Simulation summary

## B20 NiSi
GGA-PBEsol results
remark: without LO-TO splitting
top zone-centre optical mode: 385 cm⁻¹
measured: NiSi (Pnma): highest zone-centre phonon 398 cm⁻¹ (film, Raman scattering at room temperature)

## Al2 S5 Se1 Zn3 (space group R3), -1.5% biaxial strain parallel to (0001)
r2SCAN meta-GGA results
remark: without LO-TO splitting
top zone-centre optical mode: 443 cm⁻¹

## Mo2 Si1 (space group I4/mcm), cell parameters taken from Ta2Si
r2SCAN meta-GGA results
remark: without LO-TO splitting
top zone-centre optical mode: 404 cm⁻¹

## ordered In1.5Al0.5S3 (space group Cm), under 2 GPa pressure
PET-OMat-S+D3(BJ) (machine-learned potential) results
remark: without LO-TO splitting
top zone-centre optical mode: 540 cm⁻¹

## Ba2 Cu1 O3 (space group Immm), -0.75% biaxial strain parallel to (001)
MACE-MPA-0 (machine-learned potential) results
remark: without LO-TO splitting
top zone-centre optical mode: 432 cm⁻¹

## Sr2CaPd3Si6 (space group C2/m)
r2SCAN meta-GGA results
remark: doubtful: it relaxed to a cell whose proportions differ from the given one's by over 8%; without LO-TO splitting
top zone-centre optical mode: 348 cm⁻¹

## B3 Ga1 N4 (space group P3m1)
SevenNet-0 (machine-learned potential) results
remark: without LO-TO splitting
top zone-centre optical mode: 1133 cm⁻¹

## Ta2Mo (space group P-3m1)
EAM (force field) results
remark: without LO-TO splitting
top zone-centre optical mode: 213 cm⁻¹

## Cl3 Co1 Tl1 (space group P63/mmc), -2.4% biaxial strain parallel to (10-10)
GGA-PBEsol results
remark: without LO-TO splitting
top zone-centre optical mode: 272 cm⁻¹

## Ga2Al2AsSb3 (space group Cm)
GGA-PBEsol results
remark: without LO-TO splitting
top zone-centre optical mode: 330 cm⁻¹

## Os3As2 (space group P-3m1)
r2SCAN meta-GGA results
remark: without LO-TO splitting
top zone-centre optical mode: 277 cm⁻¹

## CrVO4-type InPO4
GGA-PBEsol results
remark: without LO-TO splitting
top zone-centre optical mode: 1138 cm⁻¹